With DFT (LDA), we obtain for ScGaTe₃ (space group P3m1) a density of states within about 0.2 eV of the Fermi level of 0.325 states/eV per atom.
With PET-MAD-S 1.6 (machine-learned potential), we obtain for Co2PAs (space group Pmc21) (-2.4% biaxial strain in the (001) plane) a volume of 11.9 Å³ per atom.
With r2SCAN+rVV10, we obtain for AgO4I (space group I-42m) a volume of 15.2 Å³ per atom. In the lab, AgO4I (I41/a) shows a volume of 14.51 Å³/atom (diffraction).
Calculations on rock-salt ZnO (space group Fm-3m) with PW91 yield a volume of 10.1 Å³ per atom. When ZnO (P63mc) is measured, the volume is 11.90 Å³/atom (293 K, diffraction).
With DFT-r2SCAN, we obtain for 2H-silicon carbide (pressure: 10 GPa) a calculated smallest direct gap of 4.582 eV. As measured, SiC (cubic, F-43m) at ambient pressure has a smallest direct gap of 6.0 eV (300 K).
Calculations on MgSb2O6 (space group Cmmm) with DFT-HSE06 yield a calculated band gap of 2.16 eV. In the lab, MgSb2O6 (P42/mnm) shows an optical gap of 4.3 eV (powder, optical).
With r2SCAN+D4, we obtain for fcc aluminum (pressure: 4.5 GPa) a density of states within about 0.2 eV of the Fermi level of 0.326 states/eV per atom and a mean Fermi velocity of 15.58 10⁵ m/s.
Calculations on Ni2Cu (space group P-3m1) with DFT-PBE (remark: doubtful: it includes the strain energy of another functional's geometry) yield a formation energy of 0.07 eV per atom.
With DFT-PBEsol, we obtain for ThCo₂Ge₂ (space group P4/nmm) (ferromagnetic (100) sheets with alternating magnetization) a volume of 16.0 Å³ per atom.
Calculations on Hf₃TiCN₃ (space group P4mm) (+2% equibiaxial strain in (110)) with DFT-r2SCAN yield a volume of 11.7 Å³ per atom.
Calculations on HfSi₂N₄ (space group Pm) (-1% [010] uniaxial strain) with DFT (LDA) yield an energy relative to the unstrained cell of 1.335 meV/atom and a uniaxial stress, positive in tension of -3.506 GPa.
With DFT-PBE, we obtain for TlGaF4 (space group I-4m2) a density of 5.056 g/cm³, a mean distance to the nearest neighbour of 1.998 Å and a lattice constant a of 7.684 Å.
Calculations on HgZnTe2 (space group P3m1) with MACE-MPA-0+D3(BJ) (machine-learned potential) yield a volume of 31.8 Å³ per atom.
With DFT-r2SCAN, we obtain for Ta₃Se₈ (space group R3̄) a density of states within about 0.4 eV of the Fermi level of 0.394 states/eV per atom.
With DFT-PBE, we obtain for BaCuF₄ (space group Cmc2₁) (+3% equibiaxial strain in (001)) a longest distance from Cu to its first shell of neighbours of 2.214 Å and a strain normal to the (001) plane of -3.453 %.
With PET-OMat-S (machine-learned potential), we obtain for bismuth oxyselenide (Bi₂O₂Se) (space group I4/mmm) a volume of 19.1 Å³ per atom. Experiment gives Bi2O2Se (I4/mmm) a volume of 18.49 Å³/atom (diffraction).
With DFT-PBEsol, we obtain for a free-standing 2D crystal of HAlO₂ (ΔL/L0 = +2.4% along the in-plane direction orthogonal to a shortest lattice vector, other dimensions clamped) an electron effective mass of 0.65 electron masses.
Calculations on In₄Ga₂As₃Sb₃ (space group Amm2) (+2.25% [100]/[010] shear strain) with DFT-PBE yield a calculated band gap of 0.00 eV.
Calculations on HfZrSn₂S₈ (space group P3m1) (+1.6% (0001) biaxial strain, out-of-plane dimension fixed) with DFT (LDA) yield a calculated smallest direct gap of 1.417 eV.
Calculations on cubic Laves phase TiCo₂ (+3% [001] uniaxial strain) with DFT-PBE yield a volume of 12.3 Å³ per atom. In the lab, unstrained TiCo2 (Fd-3m) shows a volume of 12.55 Å³/atom (diffraction).
Calculations on Zn₄SSe₂Te (space group Pmm2) with DFT-PBEsol yield a lattice constant a of 4.025 Å, a lattice constant b of 4.026 Å, a lattice constant c of 11.30 Å, a density of 5.254 g/cm³ and a mean distance to the nearest neighbour of 2.434 Å.
Calculations on SnSiC2 (space group P63mc) (+3% shear strain between [1-100] and [0001]) with PET-OMat-S (machine-learned potential) yield an energy relative to the unstrained cell of 3.363 meV/atom and a shear stress of 2.709 GPa.
With DFT-PBE, we obtain for Nd2SbO2 (space group I4/mmm) (-2% biaxial strain in the (110) plane) a magnetic moment of 1.21 μB per atom.
Calculations on Pd₃Ni₃GeSi₂ (space group Pm) with DFT (LDA) yield a density of states within about 0.2 eV of the Fermi level of 0.249 states/eV per atom.